epsilon-FeSi-type nickel monosilicide, +2% uniaxial strain along [001], other dimensions held by vdW-DF-cx => electronic DOS in a window of about ±0.2 eV centered on the Fermi energy 0.340 states/eV per atom
rhombohedral ordered Hg₀.₈Zn₀.₂Se (#160) by DFT (PBEsol) => average volume per atom 27.6 Å³/atom
tetragonal MoGeSi (#99) by DFT (r2SCAN) (remark: doubtful: it includes the strain energy of another functional's geometry) => formation energy per atom -0.27 eV atom⁻¹
B1 calcium sulphide, +1.5% biaxial strain in the (001) plane by PET-MAD-S 1.6 (machine-learned potential) => average volume per atom 23.8 Å³/atom [lab value: unstrained CaS (Fm-3m): volume 23.03 Å³/atom (diffraction)]
rhombohedral ordered Ba₂Zn₀.₅Cd₀.₅Sn (#166) by SevenNet-0 (machine-learned potential) => average volume per atom 38.0 Å³/atom
wurtzite cuprous chloride by hybrid DFT (HSE06) => calculated energy gap 2.37 eV [lab value: CuCl (F-43m): band gap 3.4 eV (direct)]
tetragonal Pt-Ni-Cu compound PtNiCu₆ (#123) by rSCAN (remark: doubtful: it includes the strain energy of another functional's geometry) => formation energy per atom -0.05 eV atom⁻¹
orthorhombic molybdenum aluminum boride (MoAl₂B₂) (#44) by DFT (PBEsol) => ρ 4.603 g/cm^3, average nearest-neighbor distance ⟨d_NN⟩ 2.024 Å, a 3.182 Å, b-axis length 7.081 Å, c 5.494 Å, ⟨d_NN⟩ (Mo site, 4-fold coordination) 2.301 Å
hexagonal potassium selenide (#194), on the lattice of K2S by HSE06@PBE => calculated minimum direct energy gap 3.489 eV
rhombohedral FeAgC₂O₆ (#148), -2% uniaxial strain along [0001] by DFT (PBE) (remark: not the ground state) => average volume per atom 11.1 Å³/atom
tetragonal Li-Sr-Ga compound Li₂SrGa₂ (#139), +2% biaxial strain in the (001) plane by PET-OMat-S (machine-learned potential) => average volume per atom 23.0 Å³/atom
tetragonal tungsten triselenide (#130) by DFT (r2SCAN) => calculated energy gap 0.69 eV
rhombohedral In₂NP (#160) by DFT (PBE) => formation energy per atom 0.10 eV atom⁻¹
monoclinic ordered Sn₀.₂₅Si₀.₇₅O₂ (#5) by DFT (PBE) => average volume per atom 16.0 Å³/atom
In2GaSe4 (P3m1) by PBE+D3(BJ) => calculated energy gap 0.00 eV
WMo2N3 (C2/m), +2.25% shear strain between [001] and [010] by MACE-MPA-0 (machine-learned potential) => strain-induced change in total energy 3.177 meV per atom, stress in shear 4.545 GPa